Calculated properties

r2SCAN meta-GGA gives TiEuSrO4 (I4mm) an electrons per atom (filled shells, Eu 5d) of 0.9, a band centre from the valence band top (filled shells, Eu 5d) of -4.90 eV, an electrons per atom (filled shells, Eu 4f) of 6.8, a band centre from the valence band top (filled shells, Eu 4f) of -0.13 eV, an electrons per atom (filled shells, Ti 3d) of 2.0 and a band centre from the valence band top (filled shells, Ti 3d) of -5.77 eV.
r²SCAN+rVV10 gives La6CaTe8 (Fm-3m) a states at the Fermi level per eV per atom of its element (Ca 3d) of 0.064, a states at the Fermi level per eV per atom of its element (La 5d) of 0.60, a states at the Fermi level per eV per atom of its element (La 4f) of 0.13, a states at the Fermi level per eV per atom of its element (Te 5s) of 0.002 and a states at the Fermi level per eV per atom of its element (Te 5p) of 0.042.
r²SCAN+rVV10 predicts that PmPr2K3Se6 (C2/m) has a formation energy of -2.03 eV per atom.
Measurements on GeP (C2/m) find a band gap of 0.9 eV. GW (G₀W₀@r²SCAN) gives monoclinic GeP (C2/m) a computed band gap of 1.21 eV.
r2SCAN meta-GGA gives CdNa2SiS4 (I-4) a volume of 24.1 Å³ per atom.
r²SCAN shifted to the HSE06 gap gives Ca2SiS4 (Pnma) a refractive index at long wavelengths of 2.05, an electronic permittivity of 4.20, a refractive index at 589 nm of 2.11, a birefringence at long wavelengths of 0.029, a birefringence at 589 nm of 0.032 and a Abbe number of 24.
r²SCAN shifted to the HSE06 gap+SOC predicts that SrAt2·2H2O (C2/c) has a refractive index at 589 nm (nearly perpendicular to the bc plane) of 2.17, a refractive index at 589 nm (at 4° from c) of 2.20 and a refractive index at 589 nm (along b) of 2.22.
r2SCAN meta-GGA gives Y3Ga5SiO14 (P3) an electrons per atom (filled shells, Y 4d) of 1.1, a band centre from the valence band top (filled shells, Y 4d) of -2.57 eV, an electrons per atom (filled shells, Ga 4s) of 0.5, a band centre from the valence band top (filled shells, Ga 4s) of -5.19 eV, an electrons per atom (filled shells, Ga 4p) of 0.7 and a band centre from the valence band top (filled shells, Ga 4p) of -3.20 eV.
r²SCAN+rVV10 gives Bi3Te4 (C2/m) a formation energy of -0.15 eV per atom.
r2SCAN meta-GGA predicts that IrCoLa2N (P4/mmm) has a states at Fermi level with spin-orbit coupling of 0.37 per eV per atom and a cohesive energy with spin-orbit coupling of 5.44 eV/atom.
r²SCAN shifted to the HSE06 gap+SOC predicts that NaPbSI (R3m) has a computed onset above band gap of 0.01 eV, an onset of direct absorption at 10 per μm of 2.81 eV, a direct absorption at 589 nm of 0.00 per μm and an efficiency of an ideal solar cell 0.5 μm thick by direct absorption of 14.5 %.
r2SCAN meta-GGA gives Mo2Er2C3 (C2/m) a states at the Fermi level of 0.35 per eV per atom.
r²SCAN+U predicts that MgFeGa4O8 (Cm) has a distance to the next valence band of its spin of 0.79 eV.
r²SCAN shifted to the HSE06 gap gives CuAu-ordered Ga2AsP a refractive index at long wavelengths of 3.11, an electronic permittivity of 9.67, a refractive index at 589 nm of 3.54, a birefringence at long wavelengths of 0.003, a birefringence at 589 nm of 0.014 and an onset of direct absorption at 1 per μm of 2.03 eV.
r2SCAN meta-GGA gives Pb2K6O5 (P-1) an elastic constant (C44) of 17.6 GPa, an elastic constant (C55) of 15.4 GPa, an elastic constant (C66) of 14.3 GPa, an elastic constant (C14) of 2.0 GPa, an elastic constant (C15) of 2.4 GPa and an elastic constant (C16) of -1.3 GPa.
r2SCAN meta-GGA predicts that Zn17ZrCa (R3m) has a nearest neighbours (Zn–Zn) of 2.50 Å, a nearest neighbours (Zr–Zn) of 2.95 Å and a nearest neighbours (Ca–Zn) of 3.10 Å.